Computed values

formula; symmetry; case; functional; remark; computed VBM–CBM gap [eV]; expt.
SnI2; -; sheet; HSE06; -; 2.73; -
rhombohedral LaBiO3; R3c; uniaxially strained by +1% along [0001]; PBEsol; -; 3.16; -
tetragonal LaBiAl2O6; I-42m; -; HSE06@PBE; -; 3.85; -
cubic SnSiO4; F-43m; -; HSE06@PBE; -; 4.69; -
triclinic CdZnPt2F12; P-1; -4.5% equibiaxial strain in (001); HSE06@PBE; -; 4.11; -
trigonal K3NaTe2O6; P-3; -2.4% equibiaxial strain in (0001); optB86b-vdW; -; 3.53; -
CdZnSSe; P3m1; +3.6% uniaxial strain along [0001], other dimensions held; WC; -; 0.36; Cd0.5Zn0.5S0.5Se0.5 (wurtzite, P63mc): band gap = 2.45 eV (film, 300 K, optical transmission)
3R-WS2; -; -1% equibiaxial strain in (10-10); LDA; -; 0.77; unstrained WS2 (3R, R3m): optical gap = 2.07 eV
orthorhombic In4P3As; Amm2; -; GW (G0W0@PBE); -; 0.84; -
InSbS3; -; two-dimensional structure, cell parameters taken from BiSbS3; HSE06; -; 1.45; -
trigonal Ga2AlN3; P3m1; -; HSE06; -; 3.66; Ga2AlN3 (alloy, P63mc): band gap = 4.09 eV (film, photoluminescence peak)
rhombohedral Pt4SiGe3; R3; -; r2SCAN; -; 0.00; -
SbB5N6; R32; on the lattice of AlB5N6; LDA; -; 0.00; -
tetragonal Sn3SSeTe; I4mm; cell parameters taken from Pb3SSeTe; RPBE; -; 0.59; -
orthorhombic CuInSiO4; I212121; -; rev-vdW-DF2; -; 0.00; -
W5S6Se4; Cm; -; r2SCAN+D3(BJ); -; 1.13; -
tetragonal Pb2ScTaO6; P4/mmm; -; GW (G0W0@PBE); doubtful: the step to a band edge, which was taken from another method's bands, may not hold here; 2.58; -
tetragonal HfTiN2; P4/mmm; -; PBEsol; -; 0.00; -
Sn3Si5; Pm; on the lattice of Ge3Si5; r2SCAN; -; 0.00; -
tetragonal W3MoO12; I4mm; -; HSE06@PBE; -; 2.01; -
rhombohedral Ti3Ta2Nb2N7; R3m; -; LDA; -; 0.00; -
trigonal Sc2InAlN4; P3m1; -; B3LYP; -; 3.14; -
B1 GaP; -; -; PBE+D3; -; 0.00; GaP (phase not stated): band gap = 2.24 eV (indirect, approximate)
In2GaAs3; P3m1; on the lattice of In2GaSb3; HSE06; -; 0.00; -